Simulation summary

orthorhombic PtNiSi2 (100) surface (space group Pmn21, no. 31), 5.2 Å thin film; DFT-PBEsol; surface formation energy: 1.86 J/m2
MgAl, (11-20)-cut slab, ~9 Å thick ({110} of the parent cubic lattice), outermost Mg replaced by Zn; DFT-PBE; E_vac − EF: 4.22 eV
Te8I (space group C2), far pair; rev-vdW-DF2 (remark: doubtful: the cells may differ in a second way, such as a distortion that only some of them made, so their differences needn't come from the stated change); E_int of the pair (< 0 for attraction): -0.197 eV
trigonal MgZn3O4 (space group P3m1, no. 156), F replacing O (F_{O}) (site 2 of 4), 1 out of 16; DFT-PBEsol; substitution energy E_sub: 0.32 eV
full-Heusler Ru2TiSn; DFT (LDA); mean Fermi speed: 2.075 10⁵ m/s
InGaZnO4 (space group R3m), Sb substituting for Zn, 1 in 4; DFT-PBE; cell length a: 3.393 Å; lattice parameter c: 26.89 Å; mean dopant–neighbour distance over the 4 closest atoms: 2.208 Å; lattice volume change on a per-atom basis: 4.835 %
Pb3GeSn2 (space group Imm2); DFT-PBEsol; N(E) within ~0.2 eV of EF: 0.194 states/eV per atom
AlB2-type NbB2 (11-20) surface (space group P6/mmm, no. 191), 6.2 Å thin film; WC; calculated band gap Eg: 0.00 eV; vs experimental value: bulk NbB2 (P6/mmm): band gap = 0 eV (a metal, no gap)
Li4PbSe2I2 (space group P4/mmm); HSE06@PBE; calculated largest Eg near the Fermi energy: 1.483 eV; calculated energy separation between the highest filled and lowest empty states: 1.483 eV
WTaS3Se (space group P3m1), neutral Se-on-Ta antisite, 24-atom cell, from the pure elements; SevenNet-l3i5 (machine-learned potential) (remark: doubtful: it includes the strain energy of another functional's geometry); ΔEf: 5.51 eV
orthorhombic RhGe (001) surface, 12.9 Å thin film; DFT-PBEsol; average nearest-neighbor distance: 2.446 Å; extent of the slab's atomic coordinates along the surface normal: 11.75 Å; minimum distance between any two atoms: 2.424 Å
trigonal Au2Cu (0001) surface (space group P-3m1, no. 164), 13.2 Å thin film; LDA (VWN) (remark: doubtful: the k-mesh, or the interpolation on it, may be too coarse); N(E) within ~0.2 eV of EF: 0.290 states/eV per atom